Calculated properties

Formula  Symmetry  Case  experimental value  Method  Remark  Result
CaAl2S4 (calcium thioaluminate)  I422  uniaxial strain ∥ [100]: +0.8%  unstrained CaAl2S4 (Fddd): band gap = 4.63 eV (single crystal, 300 K, optical energy gap)  evGW0@r²SCAN  -  calculated band-gap energy 5.38 eV
Nb3Pd4Si4  Immm  at the lattice parameters of Zr3Pd4Si4  -  DFT-r2SCAN  -  DOS within ~0.4 eV of EF 0.546 states/eV per atom
ordered Mg0.5Hg0.5Te  Aem2  -  -  DFT-PBEsol  -  reciprocal of the direction-averaged inverse hole effective mass 0.194 m_e; energy relative to the I-42d ordering -1.308 meV/atom
Sc5As4S  I4/mmm  -  -  PET-OMat-S (machine-learned potential)  -  lowest ω_opt(Γ) (< 0 if imaginary) 64.39 cm⁻¹
SrIr2O6  P-31m  +0.75% uniaxial strain along [0001]  -  DFT-PBEsol  doubtful  ΔE vs. the undeformed cell 0.026 meV/atom; uniaxial tensile stress (negative in compression) 0.493 GPa
Cd6SnS3Se4  Cm  -  -  MACE-MPA-0 (machine-learned potential)  -  volume per atom 23.0 Å³/atom
BaBi2HfO6  R3  strained +0.75% in shear between [0001] and [1-100]  -  DFT-r2SCAN  -  calculated band-gap energy 3.33 eV
C5H10N2Te2  C2/c  -  -  PET-OMat-S+D3(BJ) (machine-learned potential)  -  volume per atom 10.5 Å³/atom
Co8Pt  I4/mmm  -  -  MACE-MPA-0 (machine-learned potential)  without LO-TO splitting  highest phonon wavenumber at q = 0 (without LO–TO splitting) 240 cm⁻¹
Co2PtPd  P4/mmm  ferromagnetically ordered  -  DFT (LDA)  -  DOS within ~0.4 eV of EF 1.236 states/eV per atom; spin polarization near EF -56.43 %; largest local spin magnetic moment μ_spin 1.848 μB
TaMoRu2Ni2Si6  Cm  uniaxial strain ∥ [001]: +1%  -  DFT-r2SCAN  -  maximum first-shell bond length around ruthenium 2.538 Å; average strain perpendicular to the loading direction -0.397 %
marcasite-type iron diselenide  -  -  volume = 16.52 Å³/atom (198 K, diffraction)  WC  -  volume per atom 16.6 Å³/atom
Ni8PdAu3  P-6m2  -  -  DFT-r2SCAN  -  reflectance at 589 nm 66.37 %; real part of the complex refractive index at 589 nm 2.287; 589 nm extinction coefficient 4.049; real part of the complex refractive index at 193 nm 1.251; 193 nm extinction coefficient 1.603
Ti2Si2WC5  P3m1  -  -  PET-OMat-S (machine-learned potential)  -  C44 39.15 GPa; VRH Poisson's ratio 0.338; polycrystalline longitudinal sound velocity 7.010 km/s; polycrystalline transverse sound velocity 3.468 km/s; θD from elastic constants 504.4 K
VRh  P4/mmm  strained +1.12% in shear between [110] and [001]  -  DFT-r2SCAN  -  average nearest-neighbour interatomic distance 2.627 Å; minimum first-shell coordination distance d_min of Rh 2.627 Å; maximum first-shell bond length around rhodium 2.719 Å
Fe2Ir5Ni2Si  P4/mmm  -  -  OFR2  -  volume per atom 12.4 Å³/atom
ZnS (zinc(II) sulfide)  P6_3/mmc  -  ZnS (β, F-43m): band gap = 3.6 eV (0 K)  MS2  -  calculated minimum direct band gap 2.076 eV
MnTe2 (manganese ditelluride)  R-3m  -2.4% (0001) biaxial strain  -  DFT (LDA)  -  magnetic moment 0.86 Bohr magnetons per atom
HgCN2 (mercuric cyanamide)  P2_1/c  -  -  DFT-HSE06  -  calculated minimum direct band gap 3.213 eV; median of the energy distribution of optical transitions 7.788 eV
ordered PtCoGe0.5Si1.5  Pm  -  -  LAK  -  DOS within ~0.2 eV of EF 0.180 states/eV per atom
MgLi2SiS2Se2  C2  -  -  DFT (LDA)  -  volume per atom 20.7 Å³/atom
Sc5GeSeS4  C2/m  +1.2% (010) biaxial strain  -  DFT-r2SCAN  -  lattice parameter along the a axis 12.05 Å; unit-cell edge length b 5.240 Å; c-axis lattice parameter 7.608 Å; calculated density 3.679 g cm⁻³; average nearest-neighbour interatomic distance 2.625 Å; minimum first-shell coordination distance d_min of Se 2.654 Å
SnBi2O6  P-31m  at 7.5 GPa  -  MACE-MPA-0 (machine-learned potential)  -  volume per atom 13.7 Å³/atom
Fe2Co7  P-62m  -  -  DFT-r2SCAN  -  formation energy per atom 0.04 eV atom⁻¹
ordered W0.2Mo0.8  C2/m  -  -  DFT-r2SCAN  -  lattice parameter along the a axis 13.02 Å; unit-cell edge length b 4.459 Å; c-axis lattice parameter 2.740 Å; calculated density 11.97 g cm⁻³; average nearest-neighbour interatomic distance 2.732 Å; β (conventional cell) 98.03 deg
MoZrCN  P4mm  -  -  OFR2  -  DOS within ~0.2 eV of EF 0.571 states/eV per atom
Ga3VO7  R3m  -  -  DFT-r2SCAN  -  calculated minimum direct band gap 3.689 eV
ordered CdS0.5Se0.5  Cccm  -  -  SevenNet-0 (machine-learned potential)  -  energy relative to the I41/amd ordering 1.654 meV/atom
TaTiMo5Pd  Immm  on the lattice of TaTiNb5Pd  -  MS-B86bl  -  DOS within ~0.2 eV of EF 1.091 states/eV per atom
PuPt2  Fd-3m  -  -  DFT-PBEsol  -  DOS within ~0.2 eV of EF 2.624 states/eV per atom; spin polarization near EF 86.69 %; largest local spin magnetic moment μ_spin 5.114 μB
NaAgTa2N4  P1  at 8 GPa  -  SCAN  -  calculated minimum direct band gap 2.078 eV
Cd3Be2STe4  Cm  strained +1.5% in shear between [010] and [100]  -  DFT-r2SCAN  doubtful  reciprocal of the direction-averaged inverse hole effective mass 0.323 m_e